Simulation summary

orthorhombic BaSnO3 in Imma, no. 74, Imma symmetry before relaxation by DFT (PBEsol) => cell parameter a 5.831 Å, b-axis lattice constant 8.247 Å, lattice constant c 5.831 Å, ρ_calc 7.202 g cm⁻³, average nearest-neighbor distance 2.230 Å, smallest separation between any tin atom and another atom 2.062 Å [lab value: BaSnO3 (cubic, Pm-3m): density = 7.24 g/cm³ (298 K)]
monoclinic TiSiO4 in P2, no. 3 by DFT (PBEsol) (remark: doubtful) => me* 5.19 m0
orthorhombic MnFe2Co4Ni5 in Pmmm, no. 47, +2.4% strain applied along the [001] axis by DFT (PBEsol) => average volume per atom 10.6 A^3/atom
tetragonal YAl3Te4 in I422, no. 97 by SevenNet-0 (machine-learned potential) => formation energy -0.45 eV atom⁻¹
orthorhombic Sr2YTaO6 in Amm2, no. 38 by SevenNet-0 (machine-learned potential) => average volume per atom 15.6 A^3/atom [lab value: Sr2YTaO6 (P21/c): volume = 14.04 Å³/atom (293 K, diffraction)]
SnZr2O6 in C2 by DFT (PBEsol) => bulk modulus 4 GPa
cubic Y3ScNi4Sb4 in P-43m, no. 215 by DFT (PBEsol) => average volume per atom 20.0 A^3/atom
CuPt-ordered In2SbAs by DFT (PBEsol) => cell parameter a 4.460 Å, lattice constant c 21.88 Å, ρ_calc 5.633 g cm⁻³, average nearest-neighbor distance 2.686 Å, minimum first-shell distance around Sb 2.775 Å, first-shell Sb bond distance (max.) 2.823 Å
orthorhombic InAl2N3 in Cmc2_1, no. 36 by PET-OMat-S (machine-learned potential) => average volume per atom 12.2 A^3/atom
tetragonal RuCuAl4 in I422, no. 97 by SevenNet-l3i5 (machine-learned potential) => elastic stiffness coefficient c44 30.14 GPa
NaCaP in P-62m by DFT (PBEsol) => me* 0.26 m0
hcp Li in P6_3/mmc, no. 194 by DFT (PBE) => average volume per atom 20.2 A^3/atom [lab value: volume = 21.34 Å³/atom (78 K, diffraction)]
monoclinic YGaAlN3 in Cm, no. 8 by DFT (PBEsol) => average volume per atom 12.7 A^3/atom
rhombohedral MnFeTi2O6 in R3, no. 146 by HSE06 hybrid DFT => largest atomic spin magnetic moment 3.961 Bohr magnetons
orthorhombic InGaSbAs in I2_12_12_1, no. 24 by SevenNet-0 (machine-learned potential) => formation energy -0.19 eV atom⁻¹
trigonal Al2NP in P3m1, no. 156, pressurized to 20 GPa by r2SCAN meta-GGA => average volume per atom 13.2 A^3/atom
hexagonal Co5Cu in P-6m2, no. 187, -1.5% isotropic strain within the (0001) plane by DFT (PBE) => strain along the (0001) plane normal 0.885 %
BP in R-3m by r2SCAN+D3(BJ) => calculated bandgap 0.96 eV [lab value: BP (F-43m): band gap = 2.0 eV (300 K)]
tetragonal Hg2FI in I4mm, no. 107 by DFT (PBEsol) => hole effective mass mh* harmonically averaged over directions 0.655 m0
Föppl-structure LiO by DFT (PBEsol) (remark: without LO-TO splitting) => highest-frequency Γ mode without LO–TO splitting 829 cm⁻¹ [lab value: highest zone-centre phonon = 790 cm⁻¹ (powder, Raman)]
hexagonal InGa3N4 in P6_3mc, no. 186, shear strain of +1.12% between the [1-100] and [0001] directions by r2SCAN meta-GGA => calculated smallest direct gap 1.526 eV [lab value: InGa3N4 (alloy, P63mc): band gap = 2.55 eV (film, 105 nm, 295 K, optical transmission)]
hexagonal InAlS3 in P6_3/mmc, no. 194 by DFT-LDA => formation energy -0.90 eV atom⁻¹
Ti2CGe MAX phase in P63/mmc, +3% uniaxial strain along [0001] by DFT (PBEsol) (remark: doubtful) => electronic DOS in a window of about ±0.2 eV centered on the Fermi energy 0.388 states/eV per atom
rutile SnO2 by PBE+D3(BJ) (remark: doubtful: it includes the strain energy of another functional's geometry) => formation energy -1.76 eV atom⁻¹ [lab value: formation enthalpy = -581 kJ/mol (tetragonal, 293 K)]
C14 TiMn2, +2% isotropic strain within the (0001) plane by DFT-LDA => average volume per atom 12.0 A^3/atom [lab value: unstrained TiMn2 (P63/mmc): volume = 13.38 Å³/atom (diffraction)]
tetragonal PbZrS3 in P4mm, no. 99 by MACE-MPA-0 (machine-learned potential) (remark: without LO-TO splitting) => highest-frequency Γ mode without LO–TO splitting 397 cm⁻¹
tetragonal Pb2ZrSnO6 in P4/mmm, no. 123 by DFT (PBE) => calculated smallest direct gap 2.375 eV
InGaS2, ultrathin sheet by DFT (PBEsol) => average in-plane Young's modulus of the sheet 66.86 N/m
rhombohedral Ag2Ta4O11 in R-3c, no. 167 by DFT (PBEsol) => me* 0.47 m0
tetragonal RuMoS5 in I4mm, no. 107 by DFT (PBE) => electronic DOS in a window of about ±0.2 eV centered on the Fermi energy 1.010 states/eV per atom
Ru3IrCo3 in P3m1 by PET-OMat-S (machine-learned potential) => elastic stiffness coefficient c44 108.9 GPa
cubic Ca2SbPS6 in Fm-3m, no. 225 by DFT (PBE) => formation energy -0.56 eV atom⁻¹